Calculated properties

1. WSO6 (space group P4/mmm, tetragonal): MACE-MPA-0 (machine-learned potential) Voigt–Reuss–Hill shear modulus 138.4 GPa, aggregate Young's modulus Y (VRH) 341.7 GPa, stiffness matrix element C11 410.6 GPa, stiffness matrix element C12 188.4 GPa, stiffness matrix element C13 35.64 GPa, stiffness matrix element C33 585.6 GPa
2. ordered Ta0.5Nb0.5O2 (space group Cmmm, orthorhombic): SevenNet-0 (machine-learned potential) Voigt–Reuss–Hill shear modulus 69.18 GPa, aggregate Young's modulus Y (VRH) 187.4 GPa
3. Mg3SSe2 (space group I-4m2, tetragonal): DFT (PBE) Voigt–Reuss–Hill shear modulus 17.33 GPa, aggregate Young's modulus Y (VRH) 46.48 GPa, stiffness matrix element C11 77.77 GPa, stiffness matrix element C12 26.53 GPa, stiffness matrix element C13 42.08 GPa
4. NbCo3 (space group Pm-3m, cubic), cell parameters taken from NbIr3: PET-OMat-S (machine-learned potential) Voigt–Reuss–Hill shear modulus 57.28 GPa, aggregate Young's modulus Y (VRH) 132.2 GPa, stiffness matrix element C11 115.5 GPa, stiffness matrix element C12 37.72 GPa, stiffness matrix element C44 74.26 GPa
5. ordered Hf0.25Ti0.75Si2 (space group C222, orthorhombic): PET-MAD-S 1.6 (machine-learned potential) Voigt–Reuss–Hill shear modulus 104.8 GPa, aggregate Young's modulus Y (VRH) 247.5 GPa
6. Mg3ZnN (space group Pm-3m, cubic): PET-OMat-S (machine-learned potential) Voigt–Reuss–Hill shear modulus 49.55 GPa, aggregate Young's modulus Y (VRH) 121.5 GPa, stiffness matrix element C11 127.2 GPa, stiffness matrix element C12 47.39 GPa, stiffness matrix element C44 57.28 GPa
7. MoNbCo4 (space group F-43m): MACE-MPA-0 (machine-learned potential) Voigt–Reuss–Hill shear modulus 68.41 GPa, aggregate Young's modulus Y (VRH) 185.3 GPa, stiffness matrix element C11 301.0 GPa, stiffness matrix element C12 167.3 GPa, stiffness matrix element C44 69.47 GPa, Poisson's ratio (Hill) 0.354
8. cubic diamond (carbon): rev-vdW-DF2 Voigt–Reuss–Hill shear modulus 517.2 GPa, aggregate Young's modulus Y (VRH) 1113 GPa, ΔE relative to R-3m (form 1) 35.73 meV per atom, Poisson's ratio (Hill) 0.076, empirical-model Hv 78.10 GPa [measured: shear modulus = 540 GPa (diamond, 298 K, polycrystalline average), Young's modulus = 1100 GPa (diamond, approximate value), Poisson's ratio = 0.07 (diamond, 298 K), Vickers hardness = 96 GPa]
9. TaSiC2 (space group P3m1, trigonal): PET-OMat-S (machine-learned potential) Voigt–Reuss–Hill shear modulus 81.36 GPa, aggregate Young's modulus Y (VRH) 213.5 GPa, stiffness matrix element C11 334.5 GPa, stiffness matrix element C12 106.4 GPa, stiffness matrix element C13 107.0 GPa, stiffness matrix element C33 396.8 GPa
10. ScVGa2 (space group Pmmm, orthorhombic): MACE-MPA-0 (machine-learned potential) Voigt–Reuss–Hill shear modulus 49.89 GPa, aggregate Young's modulus Y (VRH) 126.6 GPa, Poisson's ratio (Hill) 0.269, polycrystalline P-wave velocity 5.131 km s⁻¹, S-wave velocity of the polycrystalline material 2.884 km s⁻¹, θ_D from the mean sound velocity 376.9 K
11. PbSi3Ge4 (space group Pm): PET-MAD-S 1.6 (machine-learned potential) Voigt–Reuss–Hill shear modulus 35.87 GPa, aggregate Young's modulus Y (VRH) 90.97 GPa
12. GaInAsN (space group Pmm2, orthorhombic): PET-OMat-S (machine-learned potential) Voigt–Reuss–Hill shear modulus 30.96 GPa, aggregate Young's modulus Y (VRH) 82.28 GPa
13. inverse spinel magnesium orthostannate (space group Imma, orthorhombic): rigid-ion Morse (force field) Voigt–Reuss–Hill shear modulus 63.04 GPa, aggregate Young's modulus Y (VRH) 164.6 GPa, Poisson's ratio (Hill) 0.306, polycrystalline P-wave velocity 6.909 km s⁻¹, S-wave velocity of the polycrystalline material 3.655 km s⁻¹, θ_D from the mean sound velocity 536.9 K [measured: Mg2SnO4 (spinel, Fd-3m): longitudinal speed of sound = 6.83 km/s (polycrystal), transverse speed of sound = 3.91 km/s (polycrystal)]
14. simple cubic elemental bismuth: MACE-MPA-0 (machine-learned potential) Voigt–Reuss–Hill shear modulus 14.28 GPa, aggregate Young's modulus Y (VRH) 38.41 GPa, stiffness matrix element C11 111.9 GPa, stiffness matrix element C12 5.91 GPa, stiffness matrix element C44 3.35 GPa [measured: Bi (R-3m): shear modulus = 12 GPa (cast), Young's modulus = 31.6 GPa (298 K)]
15. Na2HCl (space group R-3m, rhombohedral): PET-OMat-S+D3(BJ) (machine-learned potential) Voigt–Reuss–Hill shear modulus 17.10 GPa, aggregate Young's modulus Y (VRH) 41.98 GPa, stiffness matrix element C11 48.29 GPa, stiffness matrix element C12 19.32 GPa, stiffness matrix element C13 11.32 GPa, stiffness matrix element C33 50.46 GPa
16. LiI (space group P63mc): PET-OMAD-S (machine-learned potential) Voigt–Reuss–Hill shear modulus 3.52 GPa, aggregate Young's modulus Y (VRH) 9.76 GPa, stiffness matrix element C11 18.83 GPa, stiffness matrix element C12 12.59 GPa, stiffness matrix element C13 11.33 GPa, stiffness matrix element C33 21.45 GPa [measured: LiI (NaCl structure, Fm-3m): shear modulus = 10.89 GPa (polycrystal, 298 K, Voigt-Reuss-Hill average of single-crystal constants, from single-crystal elastic constants), Young's modulus = 27.45 GPa (polycrystal, 298 K, Voigt-Reuss-Hill average of single-crystal constants, from single-crystal elastic constants)]